* hexagonal Zn3S2Te (#186): DD-RSH-CAM calculated widest gap near the Fermi level 1.614 eV, calculated gap between filled and empty levels 1.614 eV
* zinc-blende GaN (F-43m), Cr substituting for Ga, 6.25% Cr: DD-RSH-CAM (remark: doubtful: the cells may be in different spin or electronic states, so their differences needn't come from the stated change) calculated widest gap near the Fermi level 1.728 eV, calculated gap between filled and empty levels 1.728 eV; vs experiment: undoped GaN (zincblende, F-43m): band gap 3.3 eV (0 K, direct)
* tetragonal Ag2BaF8 (#97): PBE0-1/3 calculated widest gap near the Fermi level 5.503 eV, calculated gap between filled and empty levels 5.503 eV
* tetragonal Cu2AgPS4 (#121), Cd_Cu, 1 out of 8: LDA+U calculated widest gap near the Fermi level 1.126 eV, calculated gap between filled and empty levels 0.000 eV
* monoclinic ordered Rb0.5K0.5IO3 (#6), V_O[0] (1-fold site), 30-atom host supercell: GGA-PBEsol calculated widest gap near the Fermi level 1.680 eV, calculated gap between filled and empty levels 1.680 eV
* MgY2O4 (Imma): BLYP calculated widest gap near the Fermi level 3.877 eV, calculated gap between filled and empty levels 3.877 eV
* 6H-SiC (#186), Mg_Si (site 3 of 3), 1 out of 24: r²SCAN calculated widest gap near the Fermi level 0.820 eV, calculated gap between filled and empty levels 0.171 eV; vs experiment: undoped SiC (6H, P63mc): band gap 3.0 eV (298 K)
* InAl4P4Sb (R3m), neutral In-on-Al antisite (site 4 of 4), 40-atom cell: DD-r2SCANH calculated widest gap near the Fermi level 1.165 eV, calculated gap between filled and empty levels 1.165 eV
* strontium zinc platinum oxide Sr3ZnPtO6 (R-3c), B replacing Zn, substituted fraction x = 1/4: HSE06 calculated widest gap near the Fermi level 2.309 eV, calculated gap between filled and empty levels 0.200 eV, net spin moment of the cell 1 μB, largest spin moment on one atom 0.277 μB
* trigonal Zn5CdS5Te (#156), V_S[0] (site 5 of 5), 36-atom host supercell: WC calculated widest gap near the Fermi level 0.467 eV, calculated gap between filled and empty levels 0.467 eV
* InAl3As3Sb (Pm): WC calculated widest gap near the Fermi level 0.746 eV, calculated gap between filled and empty levels 0.746 eV
* monoclinic Zn4CdMgO6 (#6), V_O[0] (site 6 of 6), 24-atom host supercell: GGA-PBEsol calculated widest gap near the Fermi level 1.206 eV, calculated gap between filled and empty levels 1.206 eV
* trigonal GaB2NAs2 (#156), B_Ga[0], 54-atom host supercell: HSE12s calculated widest gap near the Fermi level 0.650 eV, calculated gap between filled and empty levels 0.650 eV
* orthorhombic ordered Ge0.75Si0.25 (#59): HSE06 calculated widest gap near the Fermi level 0.935 eV, calculated gap between filled and empty levels 0.935 eV
* monoclinic AlGa2N3 (#6), V_Ga[0] (site 4 of 4), 48-atom host supercell: HSE06 calculated widest gap near the Fermi level 1.468 eV, calculated gap between filled and empty levels 0.901 eV, net spin moment of the cell 3 μB, largest spin moment on one atom 0.598 μB; vs experiment: AlGa2N3 (alloy, P63mc): band gap 4.09 eV (film, photoluminescence peak)
* cinnabar-phase CdTe: TASK calculated widest gap near the Fermi level 1.134 eV, calculated gap between filled and empty levels 1.134 eV; vs experiment: CdTe (sphalerite, F-43m): band gap 1.5 eV (at Γ)
* scheelite-type MoCaO4 (#88), S_O, 1 out of 16: DD-RSH-CAM calculated widest gap near the Fermi level 4.855 eV, calculated gap between filled and empty levels 4.855 eV; vs experiment: undoped MoCaO4 (tetragonal scheelite, I41/a): band gap 3.79 eV (powder, UV-vis diffuse reflectance)
* orthorhombic ordered Ga0.5Al0.5P0.75Sb0.25 (#38), Te_Sb, 1 out of 4: HSE06 calculated widest gap near the Fermi level 0.947 eV, calculated gap between filled and empty levels 0.000 eV
* rhombohedral Tl2LaRbBr6 (#146), Se_Br (2-fold site), dopant: Se, 16.7%: r²SCAN calculated widest gap near the Fermi level 2.344 eV, calculated gap between filled and empty levels 0.329 eV
* orthorhombic CdBe2Se3 (#43): r²SCAN calculated widest gap near the Fermi level 2.905 eV, calculated gap between filled and empty levels 2.905 eV
* trigonal Cd6S2Se3Te (#157), S_Se[0], 36-atom host supercell: HSE06 calculated widest gap near the Fermi level 1.821 eV, calculated gap between filled and empty levels 1.821 eV
* orthorhombic ordered In0.4Ga0.2Al0.4As (#44), Al_As[0] (site 1 of 5), 30-atom host supercell: r²SCAN calculated widest gap near the Fermi level 0.433 eV, calculated gap between filled and empty levels 0.000 eV
* α-AgGaO2 (R-3m), Cr substituting for Ga, 25% Cr: HLE16 calculated widest gap near the Fermi level 1.575 eV, calculated gap between filled and empty levels 1.575 eV; vs experiment: undoped AgGaO2 (3-layer polytype, R-3m): band gap 2.5 eV (powder, diffuse reflectance)
* tetragonal ordered KLiSe0.5Te0.5 (#99), Te_Se[0], 48-atom host supercell: DD-r2SCANH calculated widest gap near the Fermi level 4.314 eV, calculated gap between filled and empty levels 4.314 eV